Calculated properties

We ran r2SCAN on ZnTe [F-43m] and found that its ΔE_f is -0.57 eV atom⁻¹. Measurements on ZnTe (F-43m) find a formation enthalpy of -119.2 kJ/mol (zincblende, 298 K). We ran optB88-vdW on CrB-type ZrPd and found that its cell length a is 3.391 Å, its b is 10.390 Å and its c-axis lattice parameter is 4.350 Å. When rhombohedral Bi2Te3 [R-3m] is calculated with BLYP (remark: it relaxed far from the starting structure), the highest vibrational frequency at Γ including longitudinal-transverse optical splitting is 130 1/cm. We ran r2SCANh on wurtzite CdSe [P63mc] and found that its static dielectric constant ε_0 is 9.3. Measurements on it find a static permittivity of 10.2 (300 K, for longitudinal acoustic mode). When L12 TmIn3 is calculated with HSEsol, the ΔE_f is -0.49 eV atom⁻¹. When orthorhombic nickelous sulfate (NiSO4) [Cmcm] is calculated with LDA, the ΔE_f is -1.40 eV atom⁻¹. When it is measured, the formation enthalpy is -216 kcal/mol (298 K). When Ti3GeC2 MAX phase is calculated with r2SCAN, the isotropic shear modulus is 137 GPa, the orientation-averaged Young's modulus is 331 GPa, the Poisson coefficient ν in the isotropic approximation is 0.206, the stiffness matrix element C11 is 377 GPa, the stiffness matrix element C12 is 97.5 GPa and the stiffness matrix element C13 is 98.1 GPa. As measured, it has a shear modulus of 142 GPa, a Young's modulus of 340 GPa (300 K, ultrasonic pulse echo) and a Poisson's ratio of 0.19 (300 K, ultrasonic pulse echo). When K2Mo2O7 [P-1] is calculated with revPBE+D3, the volume is 16.5 Å³ per atom. In the lab, it shows a volume of 15.79 Å³/atom (diffraction). When A15 Cr3Ga [Pm-3n] is calculated with r2SCAN, the volume is 14.4 Å³ per atom. Experiment gives it a volume of 12.58 Å³/atom (diffraction). We ran HSE06+D3 on cubic LaIn3 [Pm-3m] and found that its ΔE_f is -0.63 eV atom⁻¹. As measured, it has a formation enthalpy of -209 kJ/mol (AuCu3 type, 298 K, calorimetry). When muriate of potash (KCl) is calculated with PBE0, the isotropic shear modulus is 9.74 GPa, the orientation-averaged Young's modulus is 24.6 GPa, the Poisson coefficient ν in the isotropic approximation is 0.261, the stiffness matrix element C11 is 38.9 GPa, the stiffness matrix element C12 is 6.3 GPa and the stiffness matrix element C13 is 6.3 GPa. In experiments on it, the shear modulus is 9.47 GPa (rock salt, single crystal, 297 K, Hill average of single-crystal elastic constants, resonance), the Young's modulus is 24.25 GPa (NaCl structure, polycrystal, 298 K, Voigt-Reuss-Hill average of single-crystal constants, from single-crystal elastic constants), the Poisson's ratio is 0.259 (298.15 K), the C11 is 40 GPa (NaCl type, single crystal) and the C12 is 6.9 GPa (sylvite, single crystal, 298 K). We ran r2SCAN-L on CsCl-type nickel monoaluminide and found that its volume is 11.8 Å³ per atom. In experiments on NiAl (Pm-3m), the volume is 11.96 Å³/atom (diffraction).